How well do first-principles methods describe Eu2CuO4 (I4/mmm)?

Lattice constant a: calculated: PBE 3.922 Å; PBEsol 3.866 Å | experiment: 3.901 Å (X-ray powder diffraction); 3.903 Å (T', ceramic, sintered 1100 C, argon annealed 885 C)
Lattice constant c: calculated: PBE 12.06 Å; PBEsol 11.82 Å | experiment: 11.904 Å (T', ceramic, sintered 1100 C, argon annealed 885 C); 11.903 Å (T', ceramic, sintered 1000 C, argon annealed 875 C); 11.903 Å (X-ray powder diffraction)
Band gap: calculated: PBEsol 0.00 eV; PBE 0.00 eV; PW91 0.00 eV; r2SCAN 0.22 eV; HSE06 2.50 eV; r²SCAN+U 0.50 eV | experiment: 1.7 eV